DFT results

Experimentally, SiC (F-43m) at ambient pressure has a volume of 10.35 Å³/atom (diffraction). When zinc-blende carborundum (at 4 GPa) is calculated with rev-vdW-DF2, the volume is 10.3 Å³/atom.
We ran GGA-PBEsol on cubic IrSn₂ in Fm3̄m (remark: without LO-TO splitting) and found that its highest zone-center phonon frequency is 152 cm-1.
We ran GGA-PBEsol on Hf4CN3 in Pm-3m and found that its shear modulus (Hill average) is 187.2 GPa, its Young's modulus (Hill average) is 460.6 GPa, its highest zone-centre vibration of the computed cell is 586.4 cm⁻¹, its Poisson's ratio (Hill average) is 0.230, its longitudinal speed of sound in a polycrystal is 6.218 km/s and its transverse speed of sound in a polycrystal is 3.681 km/s.
We ran PET-OMAD-S (machine-learned potential) on tetragonal Ta₂RuCu in P4mm and found that its bulk modulus is 218 GPa.
Experimentally, CaSe (Fm-3m) has a band gap of 3.85 eV. We ran PBE0 on rock-salt calcium monoselenide in Fm3̄m and found that its theoretical band gap is 3.67 eV.
We ran LDA on LiAg2Ge in Fm-3m and found that its density of states within about 0.2 eV of the Fermi level is 0.237 states/eV per atom and its mean Fermi velocity is 10.58 10⁵ m/s.
In experiments on unstrained GaAs (zincblende, F-43m), the bulk modulus is 75.5 GPa (300 K). We ran GGA-PBEsol on gallium monoarsenide (-0.5% uniaxial strain along [110]) and found that its bulk modulus is 71 GPa.
Experimentally, Si (P63/mmc) has a band gap of 1.2 eV (4-layer polytype, optical transmission). We ran HSE on hexagonal diamond Si in P63/mmc and found that its theoretical band gap is 0.98 eV.